First-principles data

crystal	space group	theory	remark	result	experimental value
Nb3Br8 (niobium bromide)	R-3m, rhombohedral	AM05	it relaxed far from the starting structure	lattice parameter a 7.059 Å; c 48.740 Å	a = 7.08, c = 38.975 Å (β)
Ti5Ge3 (titanium germanide)	P63/mcm, hexagonal	RPBE	-	lattice parameter a 7.641 Å; c 5.262 Å	a = 7.54, c = 5.22 Å (D8_8)
half-Heusler HfCoSb	F-43m	MS2	-	lattice parameter a 5.991 Å	a = 6.038 Å
orthorhombic LaO3Rh	-	r2SCAN+D4	-	lattice parameter a 5.731 Å; unit-cell edge length b 7.885 Å; c 5.504 Å	a = 5.7, b = 7.897, c = 5.524 Å (294 K, diffraction, on the paper's own axes)
B2CNi2Tm	I4/mmm, tetragonal	B3LYP	-	lattice parameter a 3.537 Å; c 10.310 Å	a = 3.494, c = 10.613 Å (diffraction)
rutile CrO2	P42/mnm, tetragonal	rVV10	-	lattice parameter a 4.455 Å; c 2.946 Å	a = 4.419, c = 2.915 Å
alpha-CaF2	-	AM05	-	lattice parameter a 5.448 Å	a = 5.451 Å
Eu2O6S	C2/c, monoclinic	r2SCANh	-	lattice parameter a 13.802 Å; unit-cell edge length b 4.170 Å; c 8.081 Å; angle β between lattice vectors a and c 107.38 deg	-
ReB4 (rhenium boride)	P63/mmc, hexagonal	vdW-DF-cx	-	lattice parameter a 2.928 Å; c 10.825 Å	a = 2.93, c = 10.815 Å (hexagonal, puckered boron layers linked by B2 dumbbells, 300 K, synchrotron powder XRD)
AsRb3S11Ta2	Cc, monoclinic	r2SCAN+D3	-	lattice parameter a 14.497 Å; unit-cell edge length b 12.803 Å; c 9.606 Å; angle β between lattice vectors a and c 99.42 deg	-
PdSn2	I41/acd	B3LYP	-	lattice parameter a 6.683 Å; c 24.881 Å	a = 6.49, c = 24.39 Å (low-temperature, tI48)
Cr2K3P3S12	P21/c, monoclinic	r2SCAN+D4	-	lattice parameter a 9.742 Å; unit-cell edge length b 12.058 Å; c 19.324 Å; angle β between lattice vectors a and c 113.72 deg	-
berthierite (FeS4Sb2)	Pnma, orthorhombic	optB88-vdW	-	lattice parameter a 11.316 Å; unit-cell edge length b 3.655 Å; c 13.774 Å	a = 11.401, b = 3.758, c = 14.148 Å (diffraction, on the paper's own axes)
tetragonal SeTl	-	r2SCAN-L	-	lattice parameter a 8.159 Å; c 7.132 Å	a = 8.036, c = 7.014 Å (SeTl type (tI16))
cubic O7P2Si	Pa-3, cubic	optB86b-vdW	-	lattice parameter a 7.681 Å	a = 7.475 Å (cubic)
Tl2Ba2CaCu2O8	I4/mmm	r2SCAN+U	-	lattice parameter a 3.863 Å; c 29.902 Å	a = 3.855, c = 29.318 Å (O8+delta)